We ran PET-MAD-S 1.6 (machine-learned potential) on hexagonal close-packed yttrium and found that its volume per atom is 34 Å^3/atom. Experimentally, it has a volume of 33.01 Å³/atom (diffraction).

We ran MACE-MPA-0 (machine-learned potential) on CoPtFe₂ (space group P2/m, No. 10) and found that its heat of formation is -0.1 eV/atom.

When Pb2CGe (space group P63mc) is calculated with DFT (PBE), the mean density of states in a window of roughly ±0.2 eV centred on EF is 0.385 states/eV per atom.

We ran DFT (PBEsol) on SnCN2 (space group Ima2) and found that its volume per atom is 10 Å^3/atom.

When Ge₃Si₇ (space group Cm, No. 8) (+2% biaxial strain in the (100) plane, other dimensions held) is calculated with Tersoff (force field), the ΔE vs. the undeformed cell is 11.04 meV per atom and the average in-plane stress (σxx + σyy)/2 (tensile > 0) is 4.082 GPa.

We ran DFT (PBEsol) on InSbSeTe₂ (space group Imm2, No. 44) (-1.2% biaxial strain in the (001) plane) and found that its mean density of states in a window of roughly ±0.2 eV centred on EF is 0.420 states/eV per atom, its ΔE vs. the undeformed cell is 2.386 meV per atom and its average in-plane stress (σxx + σyy)/2 (tensile > 0) is -1.126 GPa.

When ZnSnPAs (space group I2₁2₁2₁, No. 24) is calculated with DFT (PBE), the longest center-to-vertex distance in the Zn coordination polyhedron is 2.494 Å.

We ran DFT (PBEsol) on Li4TeSeO8 (space group Amm2) (+3% biaxial strain in the (001) plane, other dimensions held) and found that its ΔE vs. the undeformed cell is 5.433 meV per atom and its average in-plane stress (σxx + σyy)/2 (tensile > 0) is 2.830 GPa.

When magnesium germanium nitride (MgGeN₂) (space group P3m1, No. 156) is calculated with r2SCAN meta-GGA (remark: doubtful: it includes the strain energy of another functional's geometry), the heat of formation is -0.5 eV/atom.

We ran DFT (PBE) on chalcopyrite MgSnAs2 (space group I-42d) and found that its CBM effective mass is 0.06 m_e.

When CrNbS2Se2 (space group P2/m) (-2.4% uniaxial strain along [010]) is calculated with rev-vdW-DF2, the volume per atom is 19 Å^3/atom.

When MgZnSe₂ (space group P3m1, No. 156) is calculated with SevenNet-l3i5+D3(BJ) (machine-learned potential), the isotropic shear modulus μ (Hill approximation) is 15.03 GPa, the Hill-averaged Young's modulus is 41.23 GPa, the second-order elastic constant C11 is 73.41 GPa, the second-order elastic constant C12 is 44.87 GPa, the second-order elastic constant C13 is 38.16 GPa and the second-order elastic constant C33 is 94.98 GPa.

When RuIr3O8 (space group R-3) is calculated with DFT (PBEsol), the unit cell dimension a is 6.877 Å, the c-axis lattice parameter is 8.419 Å, the volumetric mass density is 11.64 g/cm³ and the average nearest-neighbor distance is 1.982 Å.

When GaAlNAs (space group P3m1, No. 156) (+2% biaxial strain in the (0001) plane, other dimensions held) is calculated with DFT (PBEsol) (remark: without LO-TO splitting), the highest optical phonon frequency at Γ is 645 1/cm.

We ran r2SCAN meta-GGA on TiPdSi (space group F222, No. 22) (remark: doubtful: it includes the strain energy of another functional's geometry) and found that its heat of formation is -0.4 eV/atom.

When Ag3Cu4Al3 (space group P3m1) is calculated with LAK (remark: doubtful), the mean density of states in a window of roughly ±0.2 eV centred on EF is 0.190 states/eV per atom.